Calculated properties

compound  space group  system  theory  remark  result  experiment
TaNbCN  P4/mmm  -  PBE  -  bulk modulus K 319 GPa  -
In3Ga2AlP6  P3m1  -  PBEsol  -  lattice parameter a 4.004 Å; unit cell dimension c 19.66 Å; theoretical density 4.238 g/cc; mean nearest-neighbour distance 2.412 Å; shortest Ga–neighbor distance in the first coordination shell 2.346 Å; first-shell Ga bond distance (max.) 2.423 Å  -
wurtzite ZnTe  -  biaxially strained by +0.5% in the (0001) plane  Stillinger-Weber (force field)  -  strain-induced change in total energy 0.379 meV atom⁻¹; mean biaxial stress (tension positive) 0.431 GPa  -
NaPb  Pm-3m  -  PBEsol  -  theoretical energy gap 0.00 eV  -
PtSb  P6₃/mmc  lattice fixed to that of PtBi  PBE  -  in-plane ρλ product 9.670 10⁻¹⁶ Ω m²; c-axis resistivity–mean free path product 12.36 10⁻¹⁶ Ω m²  -
Al2PAs  P3m1  -  r2SCAN  -  theoretical density 3.060 g/cc; mean nearest-neighbour distance 2.398 Å; lattice parameter a 3.943 Å; unit cell dimension c 19.32 Å; avg. NN distance at the Al site (4 neighbors) 2.415 Å  -
TiW  Cmmm  biaxially strained by +2% in the (001) plane  r2SCAN  without LO-TO splitting  highest Γ-point phonon frequency 230 cm-1  -
ZrCo₆Ge₆  P6/mmm  -  PBE+SOC  -  DOS within ~0.4 eV of EF 0.681 states/eV per atom  -
NiSe2  Pa-3  +3% biaxial strain in the (111) plane  r2SCAN  -  theoretical energy gap 0.00 eV  -
Zn4AlVO8  P2/m  +1.6% uniaxial strain along [001]  MACE-MPA-0 (machine-learned potential)  -  average volume per atom 10.7 Å³ per atom  -
YScAuGa  F4̄3m  -  PET-OMAD-S (machine-learned potential)  -  average volume per atom 20.5 Å³ per atom  -
La₂IrIn₈  P4/mmm  -  PBEsol  -  average volume per atom 24.3 Å³ per atom  volume = 24.79 Å³/atom (293 K, diffraction)
MnSe  Cmc2₁  -  PBEsol  -  bulk modulus K 52 GPa  -
Ni₂GeSi  P2₁/m  biaxially strained by -0.8% in the (100) plane  PBEsol  -  first-shell Ge bond distance (max.) 2.775 Å; strain along the (100) plane normal 0.899 %  -
SnSi₅C₆  P3m1  -  GFN1-xTB (tight binding)  -  electron band mass 0.74 m_e  -
Pb₃S₂Se  P3̄m1  -  PBEsol0  -  theoretical minimum vertical band gap 1.260 eV  -
Cu  -  uniaxially strained by +3% along [111], zero transverse strain  PET-OMat-S (machine-learned potential)  -  strain-induced change in total energy 7.445 meV atom⁻¹; uniaxial stress (tension positive) 6.455 GPa  -
AlB2-type LuB₂  -  biaxially strained by -1% in the (0001) plane  PBEsol  -  DOS within ~0.2 eV of EF 0.295 states/eV per atom; ⟨vF⟩ 6.883 10⁵ m/s; strain-induced change in total energy 3.410 meV atom⁻¹; mean biaxial stress (tension positive) -4.750 GPa  -
Sc₃BSn  Pm3̄m  -  PBEsol  -  average volume per atom 19.5 Å³ per atom  volume = 19.10 Å³/atom (diffraction)
CdZn₃S₃Te  P3m1  -  GW (G0W0 from PBEsol)  -  theoretical energy gap 0.87 eV  -
FeCoPtNi  Pmm2  -  EAM (force field)  -  average volume per atom 11.7 Å³ per atom  -
BaMgF₄  R3̄m  -  PBEsol  -  average volume per atom 14.7 Å³ per atom  BaMgF4 (Cmc21): volume = 14.43 Å³/atom (10 K, diffraction)
BaZrInSi₂  Cmmm  -  PBE  -  theoretical energy gap 0.00 eV  -
rutile GeO₂  P4₂/mnm  biaxially strained by -2% in the (001) plane  PBE  -  average volume per atom 9.5 Å³ per atom  unstrained GeO2 (P42/mnm): volume = 9.22 Å³/atom (diffraction)
Al₄PAs₃  P4̄m2  -  PBE+D3(BJ)  -  vt (polycrystal) 3.561 km s⁻¹; θD^el 419.6 K  -
B-Ta₂O₅  -  -  r2SCAN  -  average volume per atom 12.0 Å³ per atom  Ta2O5 (Pmmm): volume = 12.73 Å³/atom (diffraction)
NbMo₂CN₂  P6̄m2  -  PET-OMat-S (machine-learned potential)  without LO-TO splitting  highest Γ-point phonon frequency 605 cm-1  -
Cu₄SiCO₆  C2  -  WC  doubtful  hole eff. mass (directional harmonic avg.) 3.602 m_e  -
Sr₂HfFeO₆  Fm3̄m  -  LDA  -  DOS within ~0.2 eV of EF 0.374 states/eV per atom; spin polarization around the Fermi energy -99.99 %; maximum local spin moment 1.721 Bohr magnetons  -
TiOCl  -  atomically thin sheet  LDA  -  mean nearest-neighbour distance 2.109 Å; separation of the outermost nuclei along the surface normal 4.891 Å; lattice parameter a 3.172 Å; b lattice parameter 3.948 Å; avg. NN distance at the Ti site (4 neighbors) 2.007 Å  -
LiF  -  biaxially strained by +0.5% in the (001) plane  PBE  -  strain-induced change in total energy 0.122 meV atom⁻¹; mean biaxial stress (tension positive) 0.618 GPa  -
SrNi₂As₂  I4/mmm  -  MACE-MPA-0 (machine-learned potential)  -  average volume per atom 17.9 Å³ per atom  -